Computed values

When rock-salt NaBr (Fm-3m) is calculated with HSE06+D3, the electronic permittivity is 2.78. Experimentally, it has an electronic permittivity of 2.59.

We ran BEEF-vdW on kamiokite (Fe$_{2}$Mo$_{3}$O$_{8}$) and found that its volume is 11.4 Å³ per atom. Experiment gives Fe2Mo3O8 (P63mc) a volume of 11.20 Å³/atom (diffraction).

We ran LAK on Ca3Cr2Si3O12 (Ia-3d) and found that its lattice constant a is 12.064 Å. In experiments on it, a = 11.95 Å (uvarovite (garnet, S1_4)).

When the samarium bismuth tungsten oxide SmBiW$_{2}$O$_{9}$ (Pnma, No. 62) is calculated with MS2, the volume is 14.1 Å³ per atom. Measurements on it find a volume of 14.09 Å³/atom (293 K, diffraction).

We ran MS2 on tetragonal Zn$_{3}$P$_{2}$ and found that its computed least direct gap is 0.53 eV. Experimentally, Zn3P2 (P42/nmc) has a band gap of 1.5 eV.

We ran r2SCAN on cubic diamond (C) and found that its static permittivity is 5.8. Experimentally, it has a static permittivity of 5.7 (diamond, dc).

We ran BLYP on the erbium chloride ErCl$_{3}$ (C2/m, No. 12) (remark: it relaxed far from the starting structure) and found that its lattice constant a is 7.037 Å, its lattice constant b is 12.189 Å, its lattice constant c is 11.284 Å and its cell angle β is 102.05 degrees.

We ran revTPSS on the cesium silver fluoride Cs$_{2}$AgF$_{4}$ (Cmce, No. 64) and found that its energy of formation is -2.05 eV per atom.

When HoCoO3 (Pnma) is calculated with LDA, the lattice constant a is 5.383 Å, the lattice constant b is 7.197 Å and the lattice constant c is 4.976 Å. Experiment gives it a = 5.416, b = 7.375, c = 5.144 Å (diffraction, on the paper's own axes).

We ran HSE06 on C15 LaRh2 (Fd-3m) and found that its lattice constant a is 7.622 Å. In experiments on it, a = 7.64 Å (C15 Cu2Mg type).

We ran B3LYP on Hg$_{3}$Se$_{2}$Br$_{2}$ (C2/m, No. 12) (structure relaxed with r2SCAN+rVV10) (remark: it relaxed far from the starting structure) and found that its computed least direct gap is 2.71 eV. In the lab, it shows a band gap of 2.22 eV (direct).

We ran PBE+D3 on pyrite-type NiS$_{2}$ (remark: D3 may have made this false) and found that its elastic constant C33 is 176 GPa, its elastic constant C44 is 59.7 GPa and its elastic constant C66 is 59.7 GPa.

We ran r²SCANh on Tl$_{3}$PS$_{4}$ (Pnma, No. 62) (structure relaxed with r2SCAN+rVV10) and found that its computed band gap is 2.74 eV. Experiment gives it a band gap of 2.0 eV (from S K emission and absorption edges, error 0.2 eV, X-ray emission and absorption).

When tetragonal SrMoO$_{4}$ is calculated with B3LYP (remark: of the electrons alone, at long wavelengths), the refractive index is 1.80 and the birefringence is 0.00348. In experiments on SrMoO4 (I41/a), the refractive index is 1.91 (at 589 nm).

We ran r²SCAN+D4 on MgZn2-type HfAl$_{2}$ and found that its volume is 17.0 Å³ per atom.

When Rb2CuVS4 (Fddd) is calculated with MS2, the volume is 26.7 Å³ per atom. Experiment gives it a volume of 26.55 Å³/atom (293 K, diffraction).

We ran revPBE+D3 on Ca$_{4}$LaO(BO$_{3}$)$_{3}$ (Cm, No. 8) and found that its volume is 13.0 Å³ per atom. In experiments on Ca4LaO(BO3)3 (Cm), the volume is 13.01 Å³/atom (diffraction).

We ran revPBE on dimorphite (As$_{4}$S$_{3}$) (Pnma, No. 62) (remark: it relaxed far from the starting structure) and found that its lattice constant a is 11.944 Å, its lattice constant b is 11.298 Å and its lattice constant c is 13.334 Å. Experimentally, it has a = 9.12, b = 7.99, c = 10.1 Å (diffraction, on the paper's own axes).

When otavite (CdCO$_{3}$) (R-3c, No. 167) is calculated with BLYP, the lattice constant a is 5.041 Å and the lattice constant c is 16.883 Å. In experiments on CdCO3 (R-3c), a = 4.92, c = 16.296 Å (X-ray powder diffraction).

We ran PBE+U on inverse spinel CoFe$_{2}$O$_{4}$ (Imma, No. 74) and found that its lattice constant a is 6.011 Å, its lattice constant b is 5.962 Å and its lattice constant c is 8.512 Å.

When tetragonal AgGaS$_{2}$ is calculated with r²SCAN+D3 (remark: without LO-TO splitting), the top optical phonon is 368 cm⁻¹. In the lab, it shows a highest zone-centre phonon of 368 cm⁻¹ (a transverse E mode).

When the strontium bismuth oxide Sr$_{2}$Bi$_{2}$O$_{5}$ (Pnma, No. 62) is calculated with r²SCAN+D3, the energy of formation is -2.17 eV per atom.

We ran PBEsol on KIn(TeO3)2 (Pnma) and found that its energy of formation is -1.38 eV per atom.

We ran PBEsol, Reuss's bound at 300 K, on the crystal relaxed again in that on the magnesium oxide MgO and found that its bulk modulus is 149 GPa. Experiment gives it a bulk modulus of 162 GPa (halite).

When γ-LiAlO$_{2}$ is calculated with HSE06, the energy of formation is -2.84 eV per atom. Measurements on LiAlO2 (P41212) find a formation enthalpy of -1190 kJ/mol, or -3.08 eV/atom (298 K, Kubaschewski's thermochemical tables).

We ran r²SCAN+rVV10 on Ni$_{2}$NbSn intermetallic (Fm-3m, No. 225) and found that its cohesive energy is 5.24 eV per atom.

We ran HSE06 on the calcium vanadium oxide CaV$_{2}$O$_{6}$ (C2/m, No. 12) (single point on the r2SCAN geometry) (remark: it relaxed far from the starting structure) and found that its computed band gap is 4.51 eV.

When ilmenite-type CoTiO$_{3}$ is calculated with BEEF-vdW, the volume is 10.6 Å³ per atom. As measured, CoTiO3 (R-3) has a volume of 10.27 Å³/atom (diffraction).

We ran PBE0 on LaSbS2Br2 (P21/c) and found that its energy of formation is -1.50 eV per atom.

When hexagonal La$_{2}$O$_{3}$ (P-3m1, No. 164) is calculated with r2SCAN, the bulk modulus is 122 GPa. Experimentally, it has a bulk modulus of 113 GPa (A-type hexagonal).

We ran BLYP on the barium holmium zinc oxide BaHo$_{2}$ZnO$_{5}$ (Pnma, No. 62) and found that its electronic permittivity is 4.40.

When Co3O4 (Fd-3m) is calculated with LDA, the elastic constant C33 is 367 GPa, the elastic constant C44 is 83.5 GPa and the elastic constant C66 is 83.5 GPa.